First-principles data

PBEsol gives the (100) surface of HfZrO4 in Pmmn (3.6 Å film) an electron affinity of 2.47 eV.
LDA gives a 2D sheet of ordered Cd0.5Zn0.5Cl2 in C2/m (layer count 2) an electron affinity of 4.39 eV.
RPBE+D3 gives a slab model of the (001) surface of indium monoiodide (InI) (~12 Å thick, outermost In replaced by K) an electron affinity of 1.91 eV.
MS2 gives the (110) face of tetragonal silicon(IV) sulfide (9.5 Å thick layer) an electron affinity of 4.15 eV.
r²SCAN+rVV10 predicts that the (010) face of marcasite-type iron diselenide (17.4 Å thick layer) (remark: doubtful) has an electron affinity of 4.90 eV.
r²SCAN+D4 gives a 2D sheet of skippenite (Bi2Se2Te) (layer count 2) an electron affinity of 4.73 eV.
PBEsol predicts that the (001) face of ZnMg2O3 in Immm (4.5 Å thick layer) has an electron affinity of 3.59 eV.
PBE+D3(BJ) predicts that the (11-20) face of ordered Mg0.5Cd0.25Zn0.25O in R-3m (7.7 Å thick layer) has an electron affinity of 4.17 eV.
HSE06@PBE gives the (100) face of ordered NaCl0.6Br0.4 in C2/m (4.5 Å thick layer) an electron affinity of 1.66 eV.
LDA gives a 2D sheet of tungstenite (tungsten disulphide) in P63/mmc (1 layer thick) an electron affinity of 3.95 eV. Measurements on WS2 (R3m) find an electron affinity of 3.62 eV (film, 1 layer, inverse photoemission with UPS).
PBEsol+U predicts that the (100) face of layered perovskite TiLaLiO4 (5.6 Å thick layer) has an electron affinity of 2.23 eV.
LDA gives the (010) face of ordered In0.25Ga0.25Al0.5Sb in Cm (6.6 Å thick layer) an electron affinity of 4.81 eV.
HSE03 predicts that the (11-20) face of TiSiC2 in P3m1 (8.1 Å thick layer) has an electron affinity of 3.04 eV.
PBE+D3 gives a 2D sheet of ordered GaSe0.5S0.5 in R3m (layer count 3) (remark: doubtful) an electron affinity of 3.85 eV.
PBEsol gives the (100) face of Ga2InSb3 in I-4m2 (4.4 Å thick layer) an electron affinity of 4.07 eV.
PBE gives the (010) face of Cd2MgSeTe2 in Cm (11.2 Å thick layer) an electron affinity of 3.90 eV.